| formula | space group | case | method | remark | valence band maximum below the vacuum level [eV] | experiment |
|---|---|---|---|---|---|---|
| monoclinic In2Te2S (010) surface | No. 9 | - | r2SCAN+rVV10 | - | 5.6 | - |
| orthorhombic Mg4Ti3O10 (100) surface | No. 61 | - | r2SCAN | - | 7.1 | - |
| tetragonal BaCuSeF (102) surface | No. 129 | - | r2SCAN | - | 3.2 | BaCuSeF (P4/nmm): ionisation energy = 5.17 eV (film, XPS/UPS) |
| monticellite (CaMgSiO4) | - | (100) surface | r2SCAN | - | 4.0 | - |
| tetragonal Y2O2Se (103) surface | No. 139 | - | r2SCAN+rVV10 | - | 4.3 | - |
| tetragonal PdVO4 (100) surface | No. 109 | - | r2SCAN | - | 6.7 | - |
| CuHg2AlSe4 | I-42m | (001) surface | r2SCAN+rVV10 | - | 5.1 | - |
| CdGeP2 chalcopyrite (110) surface | - | - | r2SCAN | - | 5.6 | - |
| orthorhombic GdY3V4O16 (011) surface | No. 21 | - | r2SCAN+U | - | 7.5 | - |
| BiCrTeO6 | P-31c | (0001) surface | r2SCAN | - | 4.5 | - |
| hexagonal YGaO3 | P63cm | (11-20) surface | r2SCAN | - | 6.1 | - |
| orthorhombic BaH(OH) | No. 62 | (011) surface | r2SCAN | - | 4.4 | - |
| orthorhombic MgC4N2H4Cl2 (010) surface | No. 65 | - | r2SCAN | - | 7.1 | - |
| tetragonal Ga2SiS (110) surface | No. 122 | - | r2SCAN+rVV10 | - | 5.3 | - |
| rhombohedral ZnAlSbTe (11-20) surface | No. 160 | - | r2SCAN | - | 5.2 | - |
| X2-Sc2SiO5 (10-1) surface | No. 15 | - | r2SCAN | - | 7.5 | - |
| monoclinic CuCdAlTe3 (010) surface | No. 9 | - | r2SCAN | - | 4.9 | - |
| monoclinic LaAuO3 (111) surface | No. 12 | - | r2SCAN | - | 5.8 | - |
| triclinic Sr3Al3N5 (10-1) surface | No. 2 | - | r2SCAN | - | 2.5 | - |
| monoclinic RbCOF3 (10-2) surface | No. 14 | - | r2SCAN+rVV10 | - | 7.5 | - |
| monoclinic CaTe2O5 (100) surface | No. 14 | - | r2SCAN | - | 7.0 | - |
| rhombohedral As2Se3 (0001) surface | No. 166 | - | r2SCAN+D4 | - | 5.4 | - |
| Hg2CdZnS4 | I-42m | (001) surface | r2SCAN+rVV10 | - | 5.9 | - |
| tetragonal HgCdBe2S4 (102) surface | No. 121 | - | r2SCAN+rVV10 | - | 6.1 | - |
| orthorhombic BaGe2O5 (001) surface | No. 64 | - | r2SCAN | - | 5.0 | - |
| monoclinic Ca2ZrO4 (11-1) surface | No. 12 | - | r2SCAN | - | 4.9 | - |
| ScTe5 | P-1 | (100) surface | r2SCAN | - | 4.9 | - |
| orthorhombic Si2Se (010) surface | No. 63 | - | r2SCAN | - | 4.9 | - |
| BaMgCrF7 | P21/c | (10-2) surface | r2SCAN+U | - | 6.8 | - |
| tetragonal BaGe2P2 (100) surface | No. 105 | - | r2SCAN+rVV10 | - | 2.4 | - |
| orthorhombic BaSrMgP2 (130) surface | No. 36 | - | r2SCAN+rVV10 | - | 3.4 | - |
| CaNdAlO4 | Cmcm | (010) surface | r2SCAN+rVV10 | 4f levels left out | 4.8 | - |